Simulation summary

Compound	Symmetry	System	Theory	Remark	Volume [Å³ per atom]	experiment
Ru2GaAl	P4/mmm, No. 123	-	DFT (LDA)	-	13.0	-
LaSnC	P4/nmm, No. 129	-	DFT-PBEsol	-	23.0	-
Ag3AuTe2	R32	-	DFT-r2SCAN	-	29.1	Ag3AuTe2 (I4132): volume = 23.30 Å³/atom (diffraction)
SrMgRh2N2	P4/mmm, No. 123	-	PET-OMAD-S (machine-learned potential)	-	15.6	-
In3GaAl2P6	P3m1, No. 156	-	DFT-r2SCAN	-	23.0	-
MgHg4Se4Te	I-4m2, No. 119	under biaxial strain of +1.2% in the (001) plane	PET-OMat-S (machine-learned potential)	-	31.3	-
La2CrMoO8	C2, No. 5	-	DFT-r2SCAN	doubtful	13.7	-
YRhAl5	P4/mmm	-	BLYP	-	19.0	-
LuAlTa2O8	Imm2	-	MS1	-	11.6	-
wurtzite MnO	P6_3mc, No. 186	-	HISS	not the ground state	13.6	volume = 13.26 Å³/atom (diffraction)
MoPt2-type VPt2	Immm, No. 71	under biaxial strain of -0.75% in the (010) plane	MEAM (force field)	-	14.3	unstrained VPt2 (Immm): volume = 14.39 Å³/atom (diffraction)
TlTeS	P1, No. 1	under biaxial strain of +2.25% in the (001) plane	DFT-HSE06	-	33.6	-
HfSeS	P3m1, No. 156	SL with (m, n) = (3, 3)	rev-vdW-DF2	-	23.4	-
Ti2AuNi3Al2	P-4m2	-	r²SCAN-L	-	13.6	-
AgCuGa2Se4	I-4, No. 82	at p = 4 GPa	DFT-r2SCAN	-	22.1	-
Nb8Ag	I4/mmm, No. 139	-	DFT-r2SCAN	-	18.0	-
RhCo2Al4	R-3m, No. 166	-	vdW-DF2	-	14.6	-
SrAg2PbCl6	R-3, No. 148	at p = 4.5 GPa	r²SCAN+rVV10	-	24.4	-
P	Amm2, No. 38	under biaxial strain of -1% in the (001) plane	r²SCAN+D3(BJ)	-	20.8	unstrained P (Cmce): volume = 19.03 Å³/atom (293 K, diffraction)
CrPb4	Im-3m, No. 229	-	MACE-MPA-0 (machine-learned potential)	not the ground state	30.3	-
Al3PAs2	I-4m2, No. 119	at p = 2 GPa	DFT-r2SCAN	-	21.5	-
RuAl3	P42/mnm	-	r²SCAN+D3(BJ)-ATM	-	17.1	-
NaCdBi	F-43m, No. 216	-	r²SCAN+D3(BJ)	-	29.1	-
HgZn3Te4	R3m, No. 160	-	MACE-MPA-0+D3(BJ) (machine-learned potential)	-	30.2	-
TiF	R-3m, No. 166	at p = 3 GPa	r²SCAN+D3(BJ)-ATM	-	12.5	-
InSn	P2_1/m, No. 11	-	DFT-r2SCAN	-	26.9	-
AlB2N3	P3m1, No. 156	-	DFT-PBEsol	-	7.4	-
SiGe	Cm, No. 8	at p = 3 GPa	SevenNet-0 (machine-learned potential)	-	21.1	-
CrAl	Pm-3m	-	DFT-r2SCAN	not the ground state	13.9	-
NaInF2Cl2	P4/mmm	-	TM	-	23.0	-
Ta3Zn	Pm-3n, No. 223	-	PET-OMat-S (machine-learned potential)	-	17.4	-
NiAs-type IrSn	P6_3/mmc, No. 194	at p = 6 GPa	GAM	-	19.4	IrSn (P63/mmc) at ambient pressure: volume = 19.05 Å³/atom (diffraction)